DFT results

Within SG4, α-quartz germanium oxide (remark: without LO-TO splitting) is found to have an ω_max(Γ) of 908 cm^-1. Experiment gives GeO2 (P3121) a highest zone-centre phonon of 960 cm⁻¹ (Raman). Within HSE06, Sr3Mg2Cu2As4 (space group P-3m1) (remark: without LO-TO splitting) is found to have an ω_max(Γ) of 289 cm^-1. Mg4AsPN6 (space group Cm) was studied in PET-OMAD-S (machine-learned potential), where its bulk modulus equals 143 GPa. Al3P2Sb (space group P3m1) was studied in mBEEF, where its V/N equals 23.1 Å3/atom.